When unstrained P4S9 (P21/c) is measured, the volume is 25.03 Å³/atom (diffraction). Within HSE06+D3(BJ), P4S9 (P21/c) (+2% uniaxial strain along [100]) is found to have an average volume per atom of 23.9 Å3/atom.
Rh2NiCuAl4 (Amm2) (at 10 GPa) was studied in HSE, where its average volume per atom equals 12.2 Å3/atom.